Computed values

| formula | space group | case | theory | cell volume per atom [Å³/atom] | observed |
|---|---|---|---|---|---|
| CaSr<sub>3</sub>Se<sub>8</sub> | P2 | uniaxially strained by +0.8% along [001] | HSE06 | 28.6 | - |
| WLuO<sub>4</sub> | Cmmm | - | PBEsol+U | 12.5 | - |
| FeGa3 | P42/mnm | - | HSE06 | 15.5 | volume 16.12 Å³/atom (diffraction) |
| ZnCa<sub>2</sub>Si | Amm2 | - | PET-MAD-S 1.6 (machine-learned potential) | 25.1 | - |
| HfSn<sub>3</sub>O<sub>8</sub> | C2/m | - | r2SCAN | 12.2 | - |
| ZnLiRbF<sub>6</sub> | P312 | uniaxially strained by +1.5% along [0001] | HSE06 | 16.0 | - |
| Rb3PSe4 | I-43m | - | vdW-DF2 | 36.8 | - |
| AlGaSr<sub>2</sub> | R3m | - | optB88-vdW | 35.2 | - |
| Cu2Al3 | P-3m1 | - | PBEsol | 14.5 | - |
| A15 AuNb<sub>3</sub> | - | ε<sub>biax</sub> = -1.5% in the (111) plane | OFR2 | 17.2 | unstrained AuNb3 (Pm-3n): volume 17.73 Å³/atom (diffraction) |
| BeCs<sub>4</sub>Sb<sub>2</sub> | R-3m | - | PBEsol | 48.3 | - |
| Al<sub>2</sub>InN<sub>3</sub> | P3m1 | uniaxially strained by -1.5% along [0001] | MACE-MPA-0 (machine-learned potential) | 12.1 | - |